Computed values

| crystal | symmetry | system | functional | remark | result | measured |
|---|---|---|---|---|---|---|
| ZrNiSi | Imm2 | Hf substituting for Zr (site 1 of 2), 1 in 8 | HSE06 | - | density of states within about 0.4 eV of the Fermi level 0.434 states/eV per atom | - |
| Cs5KBi2 | P-6m2 | neutral K-on-Cs antisite (next to 3 Bi and 6 Cs), 32-atom cell | r²SCAN | - | calculated gap between filled and empty levels 0.128 eV | - |
| Sc2ZrZn | P4/mmm | (110) surface, 9.0 Å film | SevenNet-l3i5 (machine-learned potential) | - | surface energy 0.8 J/m² | - |
| Hf3PtS8 | P2/m | sheet, 2 layers | LDA | - | ionization energy 6.4 eV | - |
| LaHCl₂ | R3m, no. 160 | two-dimensional structure, 3 ML | r2SCAN+D3(BJ) | - | cleavage energy 0.2 J/m² | - |
| Sr5CaZn4 | P4/mmm | - | r2SCAN+D3(BJ)-ATM | - | density of states within about 0.2 eV of the Fermi level 0.787 states/eV per atom | - |
| TaW₃Se₇Te | P3m1, no. 156 | - | HSEsol | - | density of states within about 0.4 eV of the Fermi level 0.206 states/eV per atom | - |
| HfTaSSe₃ | P3m1, no. 156 | neutral hafnium vacancy, 24 atoms per supercell | MS0 | - | density of states within about 0.4 eV of the Fermi level 0.585 states/eV per atom | - |
| Ba2OTe | P4/nmm | S substituting for O, 1 in 8 | PBEsol | - | substitution energy 2.3 eV | - |
| Ti₃Pd₄ | R-3, no. 148 | substitutional copper on the palladium site (8-fold site), 1 of 16 replaced | r2SCAN+rVV10 | - | density of states within about 0.4 eV of the Fermi level 0.943 states/eV per atom | - |
| LiAgAl₂S₄ | I-4, no. 82 | substitutional arsenic on the sulfur site, 1 of 16 replaced | r2SCAN+D3(BJ)-ATM | - | calculated widest gap near the Fermi level 1.943 eV; calculated gap between filled and empty levels 0.630 eV | - |
| BaPb₃ | - | film with its surfaces parallel to the (0001) planes, roughly 14 Å in thickness, outermost Pb sites occupied by Sn | HISS | - | calculated band gap 0.0 eV | - |
| Nb₂Mn₃Si | P6₃/mmc, no. 194 | - | PBEsol | - | elastic constant C13 149.4 GPa; elastic constant C33 424.0 GPa; elastic constant C44 103.6 GPa; highest zone-centre vibration of the computed cell 445.1 cm⁻¹; largest spin moment on one atom 0.987 μB; Poisson's ratio (Hill average) 0.308 | - |
| NiBiTe | Pmn2₁, no. 31 | - | r²SCAN | - | density of states within about 0.4 eV of the Fermi level 0.514 states/eV per atom | - |
| Sn₄SSe₇ | - | substitutional antimony on the selenium site (site 7 of 7) in a sheet, 1 of 21 replaced | SCAN+rVV10 | doubtful | work function 5.9 eV | - |
| InSnI₃ | C2/m, no. 12 | - | PBEsol | - | formation energy -0.6 eV per atom | - |
| Ca2LaAlN | P2/m | - | r²SCAN | - | lattice constant a 4.931 Å; lattice constant b 4.940 Å; lattice constant c 5.032 Å | - |
| Ga₄Se₃S | Pmn2₁, no. 31 | neutral gallium vacancy (site 1 of 4), 32-atom supercell, elemental reference states | PBEsol+D3 | doubtful: it includes the strain energy of another functional's geometry | formation energy 2.5 eV | - |
| Be2Zn4TeSe5 | Cm | - | PET-OMAD-S+D3(BJ) (machine-learned potential) | - | formation energy -0.5 eV per atom | - |
| In5NAsPSb2 | Pm | - | r²SCAN | - | density of states within about 0.4 eV of the Fermi level 0.103 states/eV per atom | - |
| ScSe₂ | P-1, no. 2 | two-dimensional structure, thickness 1 layer | rVV10 | - | cleavage energy 0.5 J/m² | - |
| NiAgCu5 | I4mm | neutral Cu-on-Ag antisite, 35-atom cell | PBEsol | - | density of states within about 0.4 eV of the Fermi level 0.564 states/eV per atom | - |
| YTaN2O | Pnma | (100) surface, 8.5 Å film | HISS+SOC | - | calculated smallest direct gap 3.222 eV | bulk YTaN2O (alloy, Pnma): band gap = 2.1 eV (diffuse reflectance) |
| Tl2Fe3S4 | C2/m | neutral Tl vacancy, 36-atom cell, from the pure elements | LDA | doubtful: it includes the strain energy of another functional's geometry | formation energy 7.2 eV | - |
| Y₂PbTe₄ | C2/m, no. 12 | (0 0 1) surface, 6.8-Å-thick slab | BEEF-vdW | - | ionization energy 5.7 eV | - |
| MgSc₂Sn₂ | P4/mbm, no. 127 | neutral magnesium vacancy, 30-atom supercell, elemental reference states | PET-MAD-S 1.6 (machine-learned potential) | - | formation energy 1.1 eV | - |
| Ta₆Mo | I4/mmm, no. 139 | (1 0 1) surface, 9.6-Å-thick slab | PBEsol | - | density of states within about 0.2 eV of the Fermi level 0.904 states/eV per atom | - |
| YPdNiIn | F-43m | (110) surface, 7.0 Å film | PBEsol+DMFT | - | largest lasting moment of a d shell in the paramagnet 0.094 μB; largest instantaneous moment of a d shell 0.987 μB; mass enhancement of the quasiparticles 1.154 | - |
| Ba2CuGe2O7 | P-421m | - | r2SCAN+rVV10 | - | volume 16 Å³ per atom | - |
| La₂CoPtGe₄ | Amm2, no. 38 | (1 1 0) surface, 4.6-Å-thick slab | PBEsol | - | surface energy 1.3 J/m² | - |
| VWB₄ | Pmmm, no. 47 | - | HSE06 | doubtful: it includes the strain energy of another functional's geometry | energy of mixing from VB2 and WB2 in the P6/mmm structure -2.763 meV/atom | - |
| RuRh₈ | I4/mmm, no. 139 | (1 0 0) surface, 4.0-Å-thick slab | r²SCAN | - | mean distance to the nearest neighbour 2.513 Å; distance between the film's outermost nuclei 2.459 Å; shortest distance between two atoms 2.450 Å | - |